Computed values

Calculations on Na₂AsPS₄ (P1) (+1% uniaxial strain along [001]) with HSE06 yield a computed band gap of 2.4 eV. Calculations on ZnPb₃O₄ (Pmm2) with MS-PBEl (remark: doubtful) yield a hole mass (harmonic mean over directions) of 1.416 m_e. With r2SCAN, we obtain for LuSc2InN4 (Pmmm) a mean electron effective mass of 0.33 m_e. With SevenNet-l3i5 (machine-learned potential), we obtain for KMgAuSe₂ (P2/c) a formation energy of -1.0 eV/atom. With r2SCAN, we obtain for NbAl5 (R-3c) a density of states within about 0.4 eV of the Fermi level of 0.293 states/eV per atom. Calculations on frankdicksonite (BaF₂) (-1.6% biaxial strain in the (110) plane) with PBEsol yield an energy relative to the unstrained cell of 3.238 meV/atom and a mean in-plane stress, positive in tension of -1.661 GPa. Calculations on BaPdGe3 (I4mm) (at 1 GPa) with r2SCAN yield a density of states within about 0.2 eV of the Fermi level of 0.379 states/eV per atom. With BLYP, we obtain for PdAuCuIn (Pmmm) a volume of 18 Å³/atom. Calculations on Sr2SnO4 (P21/m) with HSE06 (remark: doubtful: it includes the strain energy of another functional's geometry) yield a formation energy of -2.2 eV/atom. As measured, unstrained BAs (F-43m) has a volume of 13.63 Å³/atom (diffraction). With r2SCAN, we obtain for cubic BAs (F-43m) (+3% uniaxial strain along [001]) a volume of 14 Å³/atom. Calculations on CdMn₂NAs (Cmcm) with SOGGA yield a net magnetic moment of 0.0 μB/atom. Calculations on ordered Sr₂Si₀.₅Ge₀.₅O₄ (F222) with PBEsol (remark: without LO-TO splitting) yield a highest zone-center phonon frequency of 862 cm-1.